DFT results

Task: estimate the PBE result for Fe₄HfTa (P6₃mc).
Answer: lattice constant a 4.863 Å, lattice constant c 7.932 Å, density 11.91 g/cm³, mean distance to the nearest neighbour 2.558 Å, shortest distance from Hf to its first shell of neighbours 2.840 Å and longest distance from Hf to its first shell of neighbours 2.980 Å

Q: What does LDA give for Al₆Co₂Ni (P-3m1)?
A: The volume is 14 Å³ per atom.

Task: estimate the SevenNet-0 (machine-learned potential) result for Li₂NbO₆Os (R3).
Answer: elastic constant C44 82.76 GPa

Q: What does PET-OMAD-S (machine-learned potential) give for InN₆Sc₂Y₃ (P3m1)?
A: The formation energy is -1.6 eV per atom.

Q: What does MACE-MPA-0 (machine-learned potential) give for Ge₇Sn (P-43m)?
A: The lowest optical phonon at the zone centre (negative if imaginary) is 65.04 cm⁻¹.

Q: What does PBEsol give for AlGaLa₂O₆ (P4/mmm) (under 2.5 GPa)?
A: The volume is 11 Å³ per atom.

Task: estimate the WC result for an ultrathin sheet of Fe₂STe (uniaxial strain εyy = +2.4%, y in-plane and ⊥ shortest lattice vector) (remark: doubtful).
Answer: work function 4.3 eV

Q: What does SevenNet-l3i5+D3(BJ) (machine-learned potential) give for HfSn2SiO8 (Cmm2)?
A: The formation energy is -2.4 eV per atom.

Q: What does PBE give for K₃P (P6₃/mmc)?
A: The calculated band gap is 0.2 eV.

Task: estimate the LDA result for rock-salt NZr (uniaxial [110] strain of -1.6%).
Answer: calculated band gap 0.0 eV
When unstrained NZr (Fm-3m) is measured, the band gap is 0 eV (a metal, no gap).

Q: What does PBE give for Pb3S2Se (C2/m) (+1.5% shear strain between [001] and [010])?
A: The energy relative to the unstrained cell is 0.379 meV/atom and the shear stress is 0.288 GPa.

Q: What does PBEsol give for LiNaS₂ (P3m1)?
A: The hole mass (harmonic mean over directions) is 1.409 m_e.

Task: estimate the PBEsol result for HfO₈TiW₂ (Pmmm) (remark: doubtful: it includes the strain energy of another functional's geometry).
Answer: formation energy -2.5 eV per atom

Q: What does PBE give for Pr2Ni2In (P4/mbm)?
A: The volume is 22 Å³ per atom.

Task: estimate the PBE result for LuO₃Y (P3m1) (ε_biax = +1.2% in the (0001) plane) (remark: without LO-TO splitting).
Answer: highest zone-center phonon frequency 495 cm⁻¹

Task: estimate the PBE result for In₂La₅Mn₃ (I2₁3).
Answer: largest spin moment on one atom 3.050 μB